First-principles data

We ran DFT-PBEsol on the (001) surface of CaNbO3 (space group Pnma) and found that its surface energy is 1.29 J/m2. We ran revTPSS on La2PtZn (space group P21/m) and found that its density is 8.77 g/cm³ and its states at Fermi level is 0.84 per eV per atom. We ran DFT-r2SCAN on CoZn3 (space group I4/mmm, tetragonal) and found that its bulk modulus is 131 GPa. When Ba2MgFe2B2P4O18 (space group P1, triclinic) is calculated with r2SCAN+U, the bulk modulus is 96 GPa. We ran DFT-r2SCAN on MnNi6Al (space group P4/mmm) and found that its formation energy is -0.30 eV/atom. We ran r2SCAN+D4 on ScAsTe (space group Pnma) and found that its magnetic moment is 0.00 μB/atom. When CaPb2Sb2 (space group R-3m, rhombohedral) is calculated with DFT-r2SCAN, the magnetic moment is 0.00 μB/atom. We ran PBEsol+DMFT at 600 K with a fixed double counting, paramagnetic on CaRh (space group Pm-3m, cubic) (double counting: fixed, bands: pbesol, kelvin: 600) and found that its paramagnet's gap by DMFT is 0.0 eV, its mass enhancement by DMFT is 1.20, its electronic heat capacity coefficient γ by DMFT, per formula unit is 3.2 mJ/(mol K²), its paramagnet's largest lasting local moment along one axis by DMFT is 0.10 μB and its largest instantaneous local moment along one axis by DMFT is 0.97 μB. We ran DFT-r2SCAN on Li5GaF8 (space group Cmmm) and found that its volume is 9.7 Å³/atom. We ran DFT-r2SCAN on Cs3OCl (space group P63/mmc) and found that its volume is 36.3 Å³/atom. Measurements on Cs3OCl (Pnma) find a volume of 34.30 Å³/atom (diffraction). When Cd3TeS2 (space group Cc, monoclinic) is calculated with r2SCAN+rVV10, the calculated least direct gap is 1.19 eV. We ran DFT-PBEsol on ZrTiCr4 (space group P-3m1, trigonal) and found that its formation energy is -0.05 eV/atom. When Zn2SiTe4 (space group I-4, tetragonal) (light: 520, lifetime: 1, gap: HSE06, bands: semilocal) is calculated with HSE06, with r2SCAN's spin-orbit correction, the calculated band gap in the cell is 1.35 eV. When A15 V3Ir (space group Pm-3n) is calculated with DFT-r2SCAN, the density is 10.65 g/cm³, the energy above competing phases is -146 meV/atom, the cohesive energy is 5.85 eV/atom and the states at Fermi level is 0.45 per eV per atom. We ran the RPA on the spins' coupling (on r2SCAN+U's orbitals) on O'3-NaNiO2 (space group C2/m, monoclinic) and found that its lead of parallel spins by the RPA is -6 meV per magnetic atom. We ran DFT-r2SCAN on L10 FeNi (space group P4/mmm) and found that its density is 8.52 g/cm³, its energy above competing phases is -8 meV/atom, its cohesive energy is 4.76 eV/atom and its states at Fermi level is 0.61 per eV per atom. When FeNi (tetrataenite, P4/mmm) is measured, the density is 8.275 g/cm³ (calculated from cell).